Simulation summary

* Pb₂SeTe [P4/mmm]: GGA-PBEsol (remark: doubtful: the gap is so narrow that the bands may be crossed or inverted) calculated minimum direct energy gap 0.110 eV [lab value: PbSe0.5Te0.5 (alloy, Fm-3m): band gap = 0.3 eV (300 K, optical gap)]
* cubic perovskite cesium cadmium chloride: GW (G0W0 from PBE) calculated minimum direct energy gap 4.526 eV [lab value: CsCdCl3 (P63/mmc): optical gap = 4.75 eV (optical absorption)]
* alpha-cesium lead bromide, -1.2% axial strain in the [110] direction: rSCAN calculated minimum direct energy gap 2.106 eV
* sodium bromide [Fm3̄m], cell parameters taken from AgBr: GGA-PBEsol calculated minimum direct energy gap 4.484 eV [lab value: unstrained NaBr (NaCl structure, Fm-3m): band gap = 7.5 eV]